crystal; symmetry; theory; remark; result; experiment
Nb9MoO25; C2; r2SCAN+U; -; magnetic moment per atom 0.03 μB/atom; -
KPaUO6; Imma; HSE06; -; computed energy band gap 3.79 eV; -
NbNi4Pt; F-43m; r²SCAN; -; "C11 399 GPa; C12 174 GPa; C44 129 GPa"; -
SrAgZn; Pnma; r²SCAN; -; "optical absorption per unit volume of a small spherical particle in water between 400 and 700 nm 27 μm²/μm³; optical absorption per unit volume of a small spherical particle in water between 700 and 1350 nm 5.8 μm²/μm³"; -
TlCdO(PO4); C2/c; r²SCAN; -; "mean atoms-in-molecules (AIM) charge on Tl 1.74 e; mean atoms-in-molecules (AIM) charge on Cd 1.42 e; mean atoms-in-molecules (AIM) charge on P 3.84 e; mean atoms-in-molecules (AIM) charge on O -1.40 e"; -
YMnInS3; Cmcm; HSE06; -; computed energy band gap 2.39 eV; -
lead manganite; C2/c; r2SCAN+U; -; "largest on-site spin moment (sphere-integrated) 2.56 Bohr magnetons; average spin splitting within 1 eV below the valence band maximum 0.031 eV; average spin splitting in the lowest 1 eV of unoccupied states 0.042 eV; total energy of the lowest non-AM ordering minus that of the lowest AM ordering 1.4 meV per magnetic atom"; -
PdAu15; P-6m2; r²SCAN; -; "CIELAB lightness L* 80; a* (CIELAB colour) 5; CIE 1976 b* coordinate 6; chroma C* 8"; -
WPd4; R-3m; r²SCAN; -; "NN W–Pd separation 2.73 Å; first-neighbor distance r(Pd–Pd) 2.77 Å"; -
AgMnTe2; P2_1/m; r2SCAN+rVV10; -; "magnitude of the Mn spin magnetic moment with spin-orbit coupling 4.15 Bohr magnetons; net spin moment μS from a spin-orbit calculation 4.04 μB per formula unit"; -
Li3CaZn8; P3m1; r²SCAN; -; "imaginary dielectric function ε2 (interband only) at 0.5 eV 138; imaginary dielectric function ε2 (interband only) at 0.75 eV 105; imaginary dielectric function ε2 (interband only) at 1 eV 47; imaginary dielectric function ε2 (interband only) at 1.25 eV 32; imaginary dielectric function ε2 (interband only) at 1.5 eV 30; imaginary dielectric function ε2 (interband only) at 2 eV 20"; -
EuFe4Sb12; Im-3; r²SCAN; metallic, and in good metals electrons carry most of the heat; "bulk/shear modulus ratio 1.30; longitudinal elastic wave velocity (vl) 4.36 km s⁻¹; transverse sound velocity 2.69 km s⁻¹; average elastic wave velocity vm 2.96 km s⁻¹; θD 311 K; amorphous limit of the lattice thermal conductivity 0.67 W m-1 K-1"; mean speed of sound = 2.79 km/s (filled skutterudite, powder, 57Fe nuclear inelastic scattering)
Ca2IrSn8; P4/mmm; r²SCAN; -; worst-axis ρ0λ 44.2 ×10⁻¹⁶ Ω m²; -
YCrSeO6; P-31c; r2SCAN+U; -; "bulk/shear modulus ratio 2.03; longitudinal elastic wave velocity (vl) 7.46 km s⁻¹; transverse sound velocity 4.07 km s⁻¹; average elastic wave velocity vm 4.54 km s⁻¹; θD 599 K; amorphous limit of the lattice thermal conductivity 1.7 W m-1 K-1"; -
C40H24S2; P-1; HSE06; -; "computed direct band gap 1.26 eV; computed Eg (with SOC) 1.26 eV"; C40H24S2 (P-1): optical gap = 1.81 eV (film, UV-vis absorption onset)
CmSiS3; P2_1/c; r²SCAN; -; "mean Bader volume per curium atom 19.8 Å^3; mean atoms-in-molecules (AIM) basin volume for Si 8.0 Å^3; mean atoms-in-molecules (AIM) basin volume for S 27.6 Å^3"; -